Simulation summary

1. VMo3S8 (Imm2, #44): LDA mean atomic volume 16.6 A^3/atom
2. ordered HfSi0.75Ge0.25 (Cmmm, #65): LDA density of states within about 0.2 eV of the Fermi energy 0.423 states/eV per atom
3. TiSiO4 (P2, #3), +0.8% uniaxial strain along [010]: SevenNet-l3i5+D3(BJ) (machine-learned potential) mean atomic volume 15.4 A^3/atom
4. PbGeS3 (Cm): LDA mean atomic volume 23.9 A^3/atom
5. Ni4Co2FeMn (Pmm2, #25), +1% uniaxial strain along [100]: PBE mean atomic volume 11.3 A^3/atom
6. Fe3TiN (Pm-3m, #221): WC magnetization M 0.28 Bohr magnetons per atom
7. AgScBr4 (P2/m, #10), -0.8% uniaxial strain along [001]: vdW-DF-C09 (remark: doubtful) electron effective mass m* 1.40 mₑ
8. GeSb2Te4, two-dimensional (2D) nanosheet, +0.75% biaxial strain in its plane: MS2 (remark: doubtful) VBM depth below vacuum 4.65 eV
9. TaO2 (P42/mnm, #136), on the lattice of HfO2: HSE06 calculated electronic band gap 0.00 eV [measured: TaO2 (P42/mnm): band gap = 0.3 eV (film, spectroscopic ellipsometry)]
10. NbZrN2 (P4/mmm, #123), +0.5% biaxial strain in the (001) plane: MACE-MPA-0 (machine-learned potential) strain energy per atom 1.034 meV per atom, ⟨σ∥⟩ (tension positive) 2.806 GPa
11. AgNaKI3 (Pmm2, #25): PBE+D3 mean atomic volume 39.6 A^3/atom
12. Hg2Pb3S3Se2 (R3m, #160): HSEsol calculated direct band gap 0.876 eV